Simulation summary

Sc2InS in R-3m, uniaxial strain ∥ [1-100]: +3%, transverse dimensions constant
functional: HSE
density of states N(E) averaged over approximately E_F ± 0.2 eV: 0.376 states/eV per atom
average Fermi velocity: 4.793 10⁵ m/s
E(ε) − E(0): 7.859 meV atom⁻¹
σ (uniaxial, tension positive): 3.986 GPa

WAsBi in I4/mmm, on the lattice of WSbBi
functional: HSE
density of states N(E) averaged over approximately E_F ± 0.2 eV: 0.514 states/eV per atom

Sr2BiNbO6 in C2/m, in the unit cell of Ba2BiNbO6
functional: MACE-MPA-0 (machine-learned potential)
bulk modulus B: 97 GPa

Sb2S7 in P-1
functional: r2SCAN+D3(BJ)
formation enthalpy: -0.10 eV atom⁻¹

Ag2Zn5Al in Pbam
functional: WC
calculated E_gap: 0.00 eV

brownmillerite Sr2Fe2O5 in Pbcm, uniaxial strain ∥ [010]: +1.6%, transverse dimensions constant
functional: GGA-PBEsol
magnetic moment: 0.91 μB/atom

UAl3 in Pm-3m, +2.25% uniaxial strain along [001]
functional: GGA-PBEsol
remark: not the ground state
frequency of the lowest Γ-point optical mode (negative values denote imaginary frequencies): 174.3 cm⁻¹

Ti10B5CSi4 in Pm
functional: vdW-DF-C09
density of states N(E) averaged over approximately E_F ± 0.4 eV: 0.491 states/eV per atom

ZnSnGePAs in P1
functional: r2SCAN-L
calculated E_gap: 0.19 eV

MnPt6In in P4/mmm, sheared by +5.4% between the [110] and [001] axes
functional: r²SCAN
density of states N(E) averaged over approximately E_F ± 0.2 eV: 0.732 states/eV per atom
spin polarization ratio near the Fermi energy: 13.31 %
maximum local spin moment: 4.041 Bohr magnetons
E(ε) − E(0): 12.58 meV atom⁻¹
shear component of the stress tensor: 4.763 GPa

RhNi3 in Pmmn
functional: GGA-PBEsol
formation enthalpy: 0.04 eV atom⁻¹

La6InGe2 in P-62m
functional: HSE
density of states N(E) averaged over approximately E_F ± 0.2 eV: 0.700 states/eV per atom

Hf3Ru2Ni in I4/mmm, I4/mmm site ordering, fraction of unlike pairs = 56%
functional: r²SCAN
formation enthalpy: -0.67 eV atom⁻¹

Ni2Cu4Al9 in P-3m1
functional: DFT-LDA
remark: doubtful: it includes the strain energy of another functional's geometry
formation enthalpy: -0.37 eV atom⁻¹

zirconium titanate in Pmmm, uniaxial strain ∥ [010]: +2.4%, transverse dimensions constant
functional: rSCAN
calculated E_gap: 2.18 eV
measured: unstrained ZrTiO4 (alloy, Pbcn): band gap 3.65 eV (diffuse reflectance at room temperature)

BeAg2GeS4 in I-42m, in the unit cell of BeAg2SnS4
functional: r²SCAN
calculated E_gap: 0.95 eV